With DFT (LDA), we obtain for PdNiGeSi (Pmc21) a lattice parameter a of 3.416 angstrom, a length of lattice vector b of 5.906 angstrom, a unit cell dimension c of 5.379 angstrom, a volumetric mass density of 8.135 g/cm^3, an average distance from each atom to its closest neighbor of 2.335 angstrom and a min. Si–1NN distance of 2.318 angstrom.
With DFT-PBE, we obtain for In2GaAs3 (I-4m2) (-1.6% biaxial strain in the (001) plane) a lattice parameter a of 4.200 angstrom, a unit cell dimension c of 18.43 angstrom, a volumetric mass density of 5.354 g/cm^3, an average distance from each atom to its closest neighbor of 2.581 angstrom, a min. In–1NN distance of 2.641 angstrom and a maximum first-shell In–neighbour separation r_max of 2.647 angstrom.
Calculations on monoclinic Ge1 Ru2 Si1 (P21, No. 4) (+0.5% biaxial strain in the (001) plane) with DFT-PBEsol yield a lattice parameter a of 4.778 angstrom, a length of lattice vector b of 4.786 angstrom, a unit cell dimension c of 4.742 angstrom, a volumetric mass density of 9.278 g/cm^3, an average distance from each atom to its closest neighbor of 2.413 angstrom and a min. Ge–1NN distance of 2.432 angstrom.
With rev-vdW-DF2, we obtain for PtPdSe4 (P21/c) a lattice parameter a of 5.924 angstrom, a length of lattice vector b of 7.792 angstrom, a unit cell dimension c of 5.788 angstrom, a volumetric mass density of 7.675 g/cm^3, an average distance from each atom to its closest neighbor of 2.448 angstrom and a conventional unit-cell parameter β of 90.10 degrees.
Calculations on triclinic Ag2 Fe3 O8 Te1 (P-1, No. 2) with PBE+U yield a lattice parameter a of 6.228 angstrom, a length of lattice vector b of 6.289 angstrom and a unit cell dimension c of 6.361 angstrom.
With DFT-PBEsol, we obtain for monoclinic Mo1 Si6 V1 Zr1 (P2, No. 3) (+0.8% biaxial strain in the (001) plane) a lattice parameter a of 4.737 angstrom, a length of lattice vector b of 6.550 angstrom, a unit cell dimension c of 4.714 angstrom, a volumetric mass density of 5.302 g/cm^3, an average distance from each atom to its closest neighbor of 2.535 angstrom and a min. Mo–1NN distance of 2.545 angstrom.
Calculations on Sc2InGaO6 (R3) with DFT-r2SCAN yield a lattice parameter a of 5.301 angstrom, a unit cell dimension c of 14.20 angstrom, a volumetric mass density of 5.339 g/cm^3, an average distance from each atom to its closest neighbor of 2.028 angstrom, a min. O–1NN distance of 1.966 angstrom and a maximum first-shell O–neighbour separation r_max of 2.290 angstrom.
Calculations on tetragonal Hf1 Ni2 Si2 (I4/mmm, No. 139) with DFT-PBE yield a lattice parameter a of 3.753 angstrom, a unit cell dimension c of 9.688 angstrom, a volumetric mass density of 8.570 g/cm^3, an average distance from each atom to its closest neighbor of 2.391 angstrom, a min. Si–1NN distance of 2.266 angstrom and a maximum first-shell Si–neighbour separation r_max of 2.304 angstrom.
With DFT-PBE, we obtain for orthorhombic Ag1 Au1 Li2 O4 Pd2 (Pmm2, No. 25) (+1% biaxial strain in the (100) plane) a lattice parameter a of 2.988 angstrom, a length of lattice vector b of 4.487 angstrom, a unit cell dimension c of 19.44 angstrom, a volumetric mass density of 7.588 g/cm^3, an average distance from each atom to its closest neighbor of 2.072 angstrom and a min. Ag–1NN distance of 2.265 angstrom.
With DFT-PBEsol, we obtain for BaSbBr (Fdd2) a lattice parameter a of 5.148 angstrom, a length of lattice vector b of 10.22 angstrom, a unit cell dimension c of 17.19 angstrom, a volumetric mass density of 4.979 g/cm^3 and an average distance from each atom to its closest neighbor of 3.072 angstrom.
When unstrained ZnSe (zincblende, F-43m) is measured, a = 5.67 Å (300 K) and the density is 5.3 g/cm³ (300 K). Calculations on zinc-blende ZnSe (F-43m, No. 216) (+1% biaxial strain in the (111) plane) with DFT-PBE yield a lattice parameter a of 5.764 angstrom, a volumetric mass density of 5.009 g/cm^3, an average distance from each atom to its closest neighbor of 2.486 angstrom, a min. Se–1NN distance of 2.486 angstrom, a maximum first-shell Se–neighbour separation r_max of 2.499 angstrom and an εzz (z normal to the (111) plane) of -0.604 %.
Calculations on rhombohedral Ag2 Bi1 Ca4 Pb1 (R-3m, No. 166) with DFT-PBE yield a lattice parameter a of 5.402 angstrom, a unit cell dimension c of 26.52 angstrom, a volumetric mass density of 5.888 g/cm^3 and an average distance from each atom to its closest neighbor of 3.245 angstrom.
Calculations on Sn3GeSi2N8 (Pm) (+0.75% biaxial strain in the (001) plane) with DFT-PBE yield a lattice parameter a of 8.347 angstrom, a length of lattice vector b of 3.227 angstrom, a unit cell dimension c of 8.334 angstrom, a volumetric mass density of 5.035 g/cm^3, an average distance from each atom to its closest neighbor of 1.847 angstrom and a min. Sn–1NN distance of 1.999 angstrom.
In the lab, unstrained WSi2 (CrSi2 type (C40), P6222) shows a density of 10.12 g/cm³ (X-ray density). In the lab, unstrained WSi2 (hexagonal, P6222) shows a = 4.614, c = 6.414 Å. With DFT-PBE, we obtain for hexagonal WSi2 (P6222, No. 180) (-3% biaxial strain in the (0001) plane) a lattice parameter a of 4.475 angstrom, a unit cell dimension c of 6.795 angstrom, a volumetric mass density of 10.15 g/cm^3, an average distance from each atom to its closest neighbor of 2.552 angstrom, a min. Si–1NN distance of 2.542 angstrom and a maximum first-shell Si–neighbour separation r_max of 2.613 angstrom.
With DFT-PBEsol, we obtain for triclinic Al1 Ga4 In2 Sc1 Se12 (P1, No. 1) (+1.5% biaxial strain in the (010) plane) a lattice parameter a of 7.904 angstrom, a length of lattice vector b of 8.312 angstrom, a unit cell dimension c of 8.619 angstrom, a volumetric mass density of 5.351 g/cm^3, an average distance from each atom to its closest neighbor of 2.506 angstrom and a min. Ga–1NN distance of 2.433 angstrom.
With DFT-PBEsol, we obtain for orthorhombic Hf1 Mo1 Si1 (Pnma, No. 62) a lattice parameter a of 6.903 angstrom, a length of lattice vector b of 3.455 angstrom, a unit cell dimension c of 8.136 angstrom, a volumetric mass density of 10.36 g/cm^3 and an average distance from each atom to its closest neighbor of 2.566 angstrom.
Calculations on MnHg3OF6 (P63mc) with PBE+U yield a lattice parameter a of 7.862 angstrom and a unit cell dimension c of 6.025 angstrom.
Calculations on orthorhombic As1 In3 P1 Sb1 (Imm2, No. 44) (-0.75% biaxial strain in the (100) plane) with DFT-PBE yield a lattice parameter a of 4.455 angstrom, a length of lattice vector b of 4.398 angstrom, a unit cell dimension c of 18.61 angstrom, a volumetric mass density of 5.210 g/cm^3, an average distance from each atom to its closest neighbor of 2.673 angstrom and a min. Sb–1NN distance of 2.808 angstrom.
Calculations on rhombohedral Mg1 Se2 Zn1 (R3m, No. 160) (+0.5% uniaxial strain along [11-20]) with DFT-PBEsol yield a lattice parameter a of 4.080 angstrom, a unit cell dimension c of 20.11 angstrom, a volumetric mass density of 4.240 g/cm^3, an average distance from each atom to its closest neighbor of 2.472 angstrom, a min. Se–1NN distance of 2.438 angstrom and a maximum first-shell Se–neighbour separation r_max of 2.578 angstrom.
With DFT-PBEsol, we obtain for tetragonal Co2 Ni1 Ru1 Si8 (P4/mmm, No. 123) (at 6 GPa) a lattice parameter a of 5.310 angstrom, a unit cell dimension c of 5.439 angstrom, a volumetric mass density of 5.439 g/cm^3, an average distance from each atom to its closest neighbor of 2.296 angstrom, a min. Co–1NN distance of 2.284 angstrom and a maximum first-shell Co–neighbour separation r_max of 2.284 angstrom.
As measured, As3 Cd2 I1 (C2/c) has a = 8.436, b = 9.594, c = 7.952 Å (diffraction structure refinement, on the paper's own axes). Calculations on monoclinic As3 Cd2 I1 (C2/c, No. 15) (+1.5% biaxial strain in the (001) plane) with DFT-PBEsol yield a lattice parameter a of 8.534 angstrom, a length of lattice vector b of 9.711 angstrom, a unit cell dimension c of 7.873 angstrom, a volumetric mass density of 5.977 g/cm^3, an average distance from each atom to its closest neighbor of 2.602 angstrom and a min. As–1NN distance of 2.428 angstrom.
Calculations on trigonal Ge1 Si2 Sn1 (P3m1, No. 156) (-1.6% uniaxial strain along [11-20]) with DFT-PBEsol yield a lattice parameter a of 4.059 angstrom, a unit cell dimension c of 6.738 angstrom, a volumetric mass density of 4.321 g/cm^3, an average distance from each atom to its closest neighbor of 2.422 angstrom, a min. Ge–1NN distance of 2.446 angstrom and a maximum first-shell Ge–neighbour separation r_max of 2.643 angstrom.
Calculations on MnFeTa2O8 (Cm) with PBE+U yield a lattice parameter a of 8.959 angstrom, a length of lattice vector b of 6.674 angstrom, a unit cell dimension c of 6.158 angstrom and a conventional unit-cell parameter β of 131.4 degrees.
With DFT-PBE, we obtain for orthorhombic Ba1 O6 Sr1 Ti1 Zr1 (Pmmm, No. 47) a lattice parameter a of 4.120 angstrom, a length of lattice vector b of 5.777 angstrom, a unit cell dimension c of 5.783 angstrom, a volumetric mass density of 5.550 g/cm^3, an average distance from each atom to its closest neighbor of 2.186 angstrom and a min. Ti–1NN distance of 1.981 angstrom.
Measurements on S1 Zn1 (phase not stated) find a density of 4.079 g/cm³ (300 K). Calculations on trigonal S1 Zn1 (P3m1, No. 156) with DFT-PBE yield a lattice parameter a of 3.848 angstrom, a unit cell dimension c of 25.16 angstrom, a volumetric mass density of 4.011 g/cm^3 and an average distance from each atom to its closest neighbor of 2.357 angstrom.
With DFT-PBE, we obtain for orthorhombic Ca6 Ge1 O2 Si1 (Imm2, No. 44) (+0.8% uniaxial strain along [100]) a lattice parameter a of 6.740 angstrom, a length of lattice vector b of 9.449 angstrom, a unit cell dimension c of 6.708 angstrom, a volumetric mass density of 2.901 g/cm^3, an average distance from each atom to its closest neighbor of 2.521 angstrom and a min. Ge–1NN distance of 3.073 angstrom.
Calculations on hexagonal Mo3 Se8 W1 (P-6m2, No. 187) with PBE+D3(BJ) yield a lattice parameter a of 3.278 angstrom, a unit cell dimension c of 25.49 angstrom, a volumetric mass density of 7.726 g/cm^3, an average distance from each atom to its closest neighbor of 2.528 angstrom, a min. Mo–1NN distance of 2.526 angstrom and a maximum first-shell Mo–neighbour separation r_max of 2.526 angstrom.
With DFT-PBEsol, we obtain for tetragonal I5 Pb2 Rb1 (I4/mcm, No. 140) a lattice parameter a of 8.864 angstrom, a unit cell dimension c of 15.47 angstrom, a volumetric mass density of 6.200 g/cm^3, an average distance from each atom to its closest neighbor of 3.247 angstrom, a min. I–1NN distance of 3.143 angstrom and a maximum first-shell I–neighbour separation r_max of 3.328 angstrom.
When Si3N4 (α, P31c) at ambient pressure is measured, a = 7.75, c = 5.62 Å and the density is 3.2 g/cm³ (300 K). With DFT-PBE, we obtain for α-Si3N4 (P31c) (at 6 GPa) a lattice parameter a of 7.765 angstrom, a unit cell dimension c of 5.631 angstrom, a volumetric mass density of 3.169 g/cm^3, an average distance from each atom to its closest neighbor of 1.732 angstrom, a min. Si–1NN distance of 1.725 angstrom and a maximum first-shell Si–neighbour separation r_max of 1.752 angstrom.
Calculations on orthorhombic Mg2 O5 Zn3 (Imm2, No. 44) (+0.5% biaxial strain in the (010) plane) with DFT-PBEsol yield a lattice parameter a of 3.249 angstrom, a length of lattice vector b of 16.01 angstrom, a unit cell dimension c of 4.583 angstrom, a volumetric mass density of 4.523 g/cm^3, an average distance from each atom to its closest neighbor of 1.974 angstrom and a min. Zn–1NN distance of 1.972 angstrom.
With DFT-PBE, we obtain for monoclinic Cr1 Fe4 Sb10 (P2/m, No. 10) a lattice parameter a of 5.827 angstrom, a length of lattice vector b of 3.281 angstrom, a unit cell dimension c of 32.94 angstrom and a conventional unit-cell parameter β of 90.10 degrees.
With DFT-PBEsol, we obtain for monoclinic Co1 Fe3 Ni1 Pd1 (Cm, No. 8) (+2.4% uniaxial strain along [001]) a lattice parameter a of 8.024 angstrom, a length of lattice vector b of 3.529 angstrom, a unit cell dimension c of 5.208 angstrom, a volumetric mass density of 9.254 g/cm^3, an average distance from each atom to its closest neighbor of 2.495 angstrom and a min. Ni–1NN distance of 2.481 angstrom.